Calculated properties

Q: What does PET-MAD-S 1.6 (machine-learned potential) give for Ga3AlN2As2 [P3m1]?
A: The formation energy from the elements is -0.31 eV/atom.

Q: What does r2SCAN give for tetragonal BaSrHfSnO6 [P4/nmm]?
A: The bulk modulus B is 168 GPa.

Q: What does PBEsol give for trigonal InGaPSb [P3m1] (biaxial ε∥ = -1.2%, (0001) plane)?
A: The average volume per atom is 26.4 A^3/atom.

Q: What does PBE give for orthorhombic Li2GeO3 [Cmc2_1] (biaxially strained by +1% in the (010) plane, cell otherwise fixed)?
A: The electron band mass is 0.53 mₑ.

Task: estimate the PBEsol result for tetragonal BaSrTi2O6 [P4/mmm] (biaxial ε∥ = +0.75%, (100) plane).
Answer: lattice constant c 7.928 Å, D_calc 5.617 g/cm3, ⟨dNN⟩ 2.126 Å, min. O–1NN distance 1.941 Å, longest O bond length in the first coordination shell 2.022 Å and out-of-plane strain ε⊥ for the (100) orientation -0.486 %

Task: estimate the PBEsol result for corundum-type In2O3 [R-3c] (-1.6% biaxial strain in the (0001) plane).
Answer: average volume per atom 12.6 A^3/atom
Experimentally, unstrained In2O3 (R-3c) has a volume of 12.61 Å³/atom (diffraction).

Task: estimate the r2SCAN result for yavapaiite (KFeS2O8).
Answer: largest atomic spin magnetic moment 4.200 μB

Task: estimate the LDA result for monoclinic GeSiO4 [C2] (biaxial ε∥ = +0.75%, (001) plane) (remark: doubtful).
Answer: harmonic average of the effective mass of holes over crystal directions 4.553 mₑ

Q: What does RPBE give for cubic Mn2HgCd [Fm-3m] (ε_[111] = +2.4%, uniaxial)?
A: The magnetic moment is 0.00 μB/atom.

Q: What does PBE give for trigonal HfMoN2 [P-3m1] (biaxial ε∥ = -2%, (10-10) plane)?
A: The lattice constant c is 5.679 Å, the D_calc is 11.70 g/cm3, the ⟨dNN⟩ is 2.209 Å, the min. N–1NN distance is 2.200 Å, the longest N bond length in the first coordination shell is 2.242 Å and the out-of-plane strain ε⊥ for the (10-10) orientation is 1.512 %.

Q: What does PBEsol+D3(BJ) give for trigonal Zn4SSe2Te [P3m1] (biaxially strained by +2.4% in the (0001) plane, cell otherwise fixed)?
A: The electron band mass is 0.11 mₑ.

Task: estimate the PET-OMat-S+D3(BJ) (machine-learned potential) result for hexagonal In2SeS [P6_3mc].
Answer: formation energy from the elements -0.54 eV/atom

Q: What does GFN1-xTB (tight binding) give for monoclinic Ga3AlP2As2 [Cm] (ε_[001] = +1.5%, uniaxial)?
A: The average volume per atom is 22.9 A^3/atom.

Task: estimate the PBE+SOC result for rhombohedral PbZnTe2 [R-3m].
Answer: N(E) within ~0.2 eV of EF 0.150 states/eV per atom and Fermi velocity averaged over the Fermi surface 5.125 10⁵ m/s

Q: What does AM05 give for wurtzite ZnS [P6_3mc] (starting prototype: wurtzite)?
A: The computed minimum vertical band gap is 2.276 eV.
Measurements on it find a band gap of 3.91 eV (2H, 2 K, gap at Gamma).

Q: What does SevenNet-0 (machine-learned potential) give for orthorhombic KTiOSe [Pmm2] (remark: doubtful: it relaxed to a cell whose proportions differ from the given one's by over 8%)?
A: The min. optical phonon freq. at Γ (imag. as negative) is 90.27 1/cm.

Q: What does PBE give for cubic CaMoO3 [Pm-3m] (under 20 GPa pressure)?
A: The N(E) within ~0.2 eV of EF is 0.323 states/eV per atom.

Task: estimate the PET-MAD-S 1.6 (machine-learned potential) result for rhombohedral TiCrC2 [R-3m] (biaxial ε∥ = +0.8%, (0001) plane).
Answer: average volume per atom 9.2 A^3/atom

Task: estimate the PBEsol result for monoclinic YLaAl2O6 [P2_1/c] (using the YLuAl2O6 cell parameters).
Answer: computed minimum vertical band gap 3.469 eV

Q: What does PBE give for rhombohedral NaLiTaNbO6 [R3]?
A: The average volume per atom is 11.6 A^3/atom.

Q: What does PBE give for hexagonal V3Al3B5 [P6_3/mmc]?
A: The largest atomic spin magnetic moment is 0.000 μB.

Task: estimate the PET-OMat-S+D3(BJ) (machine-learned potential) result for monoclinic W3MoS4Se4 [Cm] (+3% [001]/[010] shear strain).
Answer: energy relative to the unstrained structure 4.183 meV/atom and shear stress 2.386 GPa

Q: What does LDA give for tetragonal LiCa2LaTi4O12 [I4/mmm] (under 4 GPa pressure)?
A: The lattice constant a is 5.363 Å, the lattice constant c is 15.18 Å, the D_calc is 4.636 g/cm3 and the ⟨dNN⟩ is 2.046 Å.

Q: What does PBEsol give for a sheet of MnTiCl6 (-2.4% biaxial strain in its plane)?
A: The largest atomic spin magnetic moment is 4.154 μB, the energy relative to the unstrained structure is 6.290 meV/atom and the mean in-plane 2D stress (positive = tensile) is -0.779 N/m.

Q: What does PBE give for monoclinic Ti4AlSiC2 [Pm] (under 20 GPa pressure)?
A: The N(E) within ~0.2 eV of EF is 0.384 states/eV per atom.

Q: What does GFN1-xTB (tight binding) give for WMoS2Se2 [P-6m2] (-0.5% biaxial strain in the (0001) plane)?
A: The energy relative to the unstrained structure is 0.566 meV/atom and the average in-plane stress (σxx + σyy)/2 (tensile > 0) is -0.982 GPa.

Task: estimate the PBE result for monoclinic Ca4BiNbS8 [C2/m].
Answer: average distance from the Bi site to its 6 nearest neighbors 2.722 Å

Q: What does PBEsol give for trigonal CuNiSe2 [P3m1] (biaxial ε∥ = -1%, (0001) plane)?
A: The average volume per atom is 17.8 A^3/atom.

Task: estimate the r2SCAN result for monoclinic Ga3AlAs2Bi2 [Cm].
Answer: min. optical phonon freq. at Γ (imag. as negative) 37.16 1/cm

Task: estimate the PBEsol result for YGaN2 [R-3m] (on the lattice of YInN2).
Answer: ⟨dNN⟩ 2.350 Å and average distance from the Ga site to its 6 nearest neighbors 2.325 Å

Q: What does HSE06@PBE give for orthorhombic HfZr3S8 [C222]?
A: The computed minimum vertical band gap is 1.415 eV.

Task: estimate the LAK result for a two-dimensional structure of SbAsN2 (both in-plane lattice constants changed by +0.75%).
Answer: ionization potential (IP) 5.09 eV